First-principles data

1. rhombohedral Sr3ScRhO6 in R-3c, #167: r²SCAN average volume per atom 13.6 Å³/atom
2. rock-salt EuTe in Fm-3m: r2SCAN+rVV10 average volume per atom 34.4 Å³/atom; vs observed: volume = 35.68 Å³/atom (diffraction)
3. tetragonal CeCoGeH in P4/nmm, #129: r²SCAN average volume per atom 15.4 Å³/atom; vs observed: volume = 15.78 Å³/atom (diffraction)
4. monoclinic YCl3 in C2/m, #12: r2SCAN+rVV10 average volume per atom 30.0 Å³/atom; vs observed: volume = 31.05 Å³/atom (diffraction)
5. pyrochlore Dy2V2O7: r2SCAN+U average volume per atom 11.3 Å³/atom
6. rhombohedral Y3RuO6 in R-3, #148: r²SCAN average volume per atom 13.0 Å³/atom
7. hexagonal Hf2N2Se in P63/mmc, #194: r²SCAN average volume per atom 14.9 Å³/atom
8. G-phase Zr6Ni7Al16: r²SCAN average volume per atom 15.0 Å³/atom
9. monoclinic Ba6TeSe3S2 in C2/m, #12: r2SCAN+rVV10 average volume per atom 36.1 Å³/atom
10. CuNbN2 in R-3m: r²SCAN average volume per atom 12.4 Å³/atom
11. hexagonal GaAlTe2 in P-6m2, #187: r2SCAN+rVV10 average volume per atom 30.8 Å³/atom
12. tetragonal Sr3In2O6 in I4/mmm, #139: r²SCAN average volume per atom 15.7 Å³/atom
13. trigonal Sr2MgH6 in P-3m1, #164: r²SCAN average volume per atom 12.1 Å³/atom
14. rhombohedral Sc3Hf5N8 in R-3m, #166: r²SCAN average volume per atom 11.5 Å³/atom
15. monoclinic LuBiO4 in P2/c, #13: r²SCAN average volume per atom 12.6 Å³/atom
16. rhombohedral Ag8OF6 in R-3, #148: r²SCAN average volume per atom 14.9 Å³/atom
17. ZrNi2P2 in I4/mmm: r²SCAN average volume per atom 12.9 Å³/atom
18. monoclinic Sc2Se3 in C2/m, #12: r²SCAN average volume per atom 24.2 Å³/atom
19. cubic Ba2ZrTiO6 in Fm-3m, #225: r²SCAN average volume per atom 13.7 Å³/atom
20. hexagonal BeS in P63mc, #186: r²SCAN average volume per atom 14.4 Å³/atom
21. monoclinic Ba2B2O5 in P21/c, #14: r²SCAN average volume per atom 15.9 Å³/atom
22. orthorhombic BiCuO3 in Pnma, #62: r²SCAN average volume per atom 14.4 Å³/atom
23. monoclinic AgCu(SO4)2 in C2/m, #12: r²SCAN average volume per atom 12.1 Å³/atom
24. rhombohedral SrSc3(BO3)4 in R32, #155: r²SCAN average volume per atom 11.3 Å³/atom
25. tetragonal BaHI in P4/nmm, #129: r2SCAN+rVV10 average volume per atom 28.5 Å³/atom; vs observed: volume = 30.56 Å³/atom (diffraction)
26. triclinic Ca2(Se2O5)(SeO3) in P-1, #2: r²SCAN average volume per atom 15.1 Å³/atom
27. triclinic MnGa2TeSe3 in P1, #1: r2SCAN+rVV10 average volume per atom 26.2 Å³/atom
28. monoclinic Cs2U2O7 in C2/m, #12: r²SCAN average volume per atom 19.9 Å³/atom
29. K2NiF4-type Rb2MgF4: r²SCAN average volume per atom 16.2 Å³/atom
30. monoclinic FeZrCl6 in C2/c, #15: r2SCAN+U+rVV10 average volume per atom 25.0 Å³/atom; vs observed: FeZrCl6 (P-31c): volume = 25.20 Å³/atom (diffraction)
31. cubic antiperovskite Li3OBr: r²SCAN average volume per atom 12.3 Å³/atom; vs observed: volume = 13.35 Å³/atom (diffraction)
32. orthorhombic ZnPd3O6 in Cmmm, #65: r²SCAN average volume per atom 11.0 Å³/atom